Simulation summary

Formula; Space group; Case; Method; Remark; Result; experimental value
Cu2Ti; P6/mmm, #191; substitutional Zr on the Ti site, 1 out of 9; vdW-DF3-opt1; -; substitution energy 0.04 eV; -
SnGeSSe; Pm; Bi substituting for Ge (next to 2 S and 1 Se), 12.5% Bi; r²SCAN+rVV10; -; "lattice constant a 4.496 Å; lattice constant b 3.962 Å; lattice constant c 10.96 Å; mean distance from the doped site to its 3 nearest neighbours 2.804 Å; change in volume per atom 1.275 %"; -
Li2TlAsSe4; I-42m; -; SevenNet-0 (machine-learned potential); doubtful: it relaxed to a cell whose proportions differ from the given one's by over 8%; volume 25.8 Å³ per atom; -
Ni3Fe2Mn; P4/mmm, #123; substitutional Au on the Ni site (site 4 of 4), x_Au = 16.7%; r²SCAN; -; "density of states within about 0.4 eV of the Fermi level 0.578 states/eV per atom; spin polarisation near the Fermi level -53.55 %; net spin moment of the cell 23.19 μB; largest spin moment on one atom 3.801 μB"; -
Ni3CoFe2; P-3m1, #164; -; PBEsol; -; "transverse speed of sound in a polycrystal 3.292 km/s; elastic Debye temperature 498.0 K"; -
Ga4Pt4La3; C2/m, #12; substitutional Pd on the Pt site (6-fold site), 1 out of 12; optB88-vdW; -; density of states within about 0.4 eV of the Fermi level 0.502 states/eV per atom; -
W5V3; Im-3m, #229; -; PBEsol; -; density of states within about 0.4 eV of the Fermi level 0.636 states/eV per atom; -
MgTe; P42/mnm, #136; -; PET-MAD-S 1.6+D3(BJ) (machine-learned potential); doubtful: the cell is unstable against strain in DFT; "shear modulus (Hill average) 7.50 GPa; Young's modulus (Hill average) 20.94 GPa; elastic constant C11 35.82 GPa; elastic constant C12 31.00 GPa; elastic constant C13 29.37 GPa; elastic constant C33 59.74 GPa"; -
GaAu2Sb; I-42d, #122; (1 1 0) surface, d_slab = 8.0 Å; HISS; doubtful: it includes the strain energy of another functional's geometry; surface energy 0.46 J/m²; -
VYO4; I41/amd, #141; substitutional W on the Y site, 1 out of 6; HSE06; doubtful; "net spin moment of the cell 1.996 μB; largest spin moment on one atom 0.908 μB"; -
Au8PdMg2; C2/m, #12; (0 0 1) surface, d_slab = 12.4 Å; r²SCAN+rVV10; doubtful: it includes the strain energy of another functional's geometry; surface energy 1.44 J/m²; -
RhZnYGe2; I-4m2, #119; (1 0 0) surface, d_slab = 8.0 Å; r²SCAN; -; "mean distance to the nearest neighbour 2.518 Å; distance between the film's outermost nuclei 6.681 Å; shortest distance between two atoms 2.386 Å"; -
CuSiAsS; R3m, #160; -; r²SCAN; -; "lattice constant a 3.774 Å; lattice constant c 18.50 Å; density 4.336 g/cm³; mean distance to the nearest neighbour 2.219 Å; shortest distance between two atoms 2.105 Å"; -
AlAu2; Cmc21, #36; neutral missing Au atom (9-fold site), 36-atom simulation cell, Al-rich chemical potentials; PET-MAD-S 1.6 (machine-learned potential); -; formation energy 0.09 eV; -
La2Si2O7; C2/m, #12; (1 1 0) surface, d_slab = 5.7 Å; PBEsol; -; electron affinity 1.71 eV; -
Cu3GeO4; Pmn21, #31; (0 1 0) surface, d_slab = 10.9 Å; r²SCAN; doubtful: the average over energy may be far from the value at the Fermi level itself, and can even change the other way; density of states within about 0.2 eV of the Fermi level 0.329 states/eV per atom; -
Pt; -; -; WC; -; volume 15.2 Å³ per atom; volume = 15.09 Å³/atom (diffraction)
VGaO4; Cmcm, #63; (1 1 0) surface, d_slab = 9.2 Å; r²SCAN; -; ionization potential 4.39 eV; -
MnFeIr2Co2Ga2; P-4m2; Cu substituting for Mn, 1 in 4; MACE-MPA-0 (machine-learned potential); -; substitution energy 0.80 eV; -
Co3Fe; P-3m1, #164; -; r²SCAN; "doubtful; without LO-TO splitting"; highest zone-center phonon frequency 322 cm⁻¹; -
Cu2Au7; P-31m, #162; substitutional Zn on the Au site (next to 6 Au and 6 Cu), 1 out of 21; HSE06; -; substitution energy -0.37 eV; -
Co3Fe6Y2Lu; R-3m, #166; -; r²SCAN; -; net magnetic moment 1.48 μB per atom; -
Zn4CaSr5; P4/mmm, #123; (1 1 0) surface, d_slab = 10.9 Å; PET-OMAD-S (machine-learned potential); -; surface energy 0.43 J/m²; -
delafossite AlAgO2; R-3m, #166; substitutional Nb on the Al site, 1 out of 13; MS1; doubtful: it includes the strain energy of another functional's geometry; substitution energy 3.45 eV; -
ZnZr4Mg; P4/mmm, #123; substitutional Hf on the Zr site (next to 4 Mg and 8 Zr), 1 out of 16; r²SCAN; doubtful: it relaxed to a cell whose proportions differ from the given one's by over 8%; substitution energy 0.09 eV; -
BiSc4Se3; Pmmm, #47; neutral Bi on the Sc site (site 3 of 3), 32-atom simulation cell; r²SCAN+SOC; -; density of states within about 0.4 eV of the Fermi level 0.559 states/eV per atom; -
MnKRbF6; F-43m, #216; (1 1 0) surface, d_slab = 8.8 Å; r²SCAN; -; calculated band gap 3.41 eV; -
chalcopyrite AlCuS2; I-42d, #122; substitutional Au on the Al site, 1 out of 8; r²SCAN+D3(BJ)-ATM; -; substitution energy 3.91 eV; -
FeCaO2Cl; C2/m, #12; (1 0 0) surface, d_slab = 18.7 Å; r²SCAN; not the ground state; surface energy 0.74 J/m²; -
Ti3O4; Fmmm, #69; -; r²SCAN+rVV10; -; "reflectance at 589 nm 80.86 %; refractive index at 589 nm 0.612; extinction coefficient at 589 nm 3.191; refractive index at 193 nm 2.175; extinction coefficient at 193 nm 0.522"; -
KRbSe5; Cm, #8; (0 1 0) surface, d_slab = 21.0 Å; PET-OMat-S (machine-learned potential); -; surface energy 0.18 J/m²; -
Al5RhMoW; P4/mmm, #123; substitutional Cd on the Al site (next to 6 Al, 2 Mo, 2 Rh and 2 W), 1 out of 20; optB86b-vdW; doubtful: it includes the strain energy of another functional's geometry; substitution energy 1.46 eV; -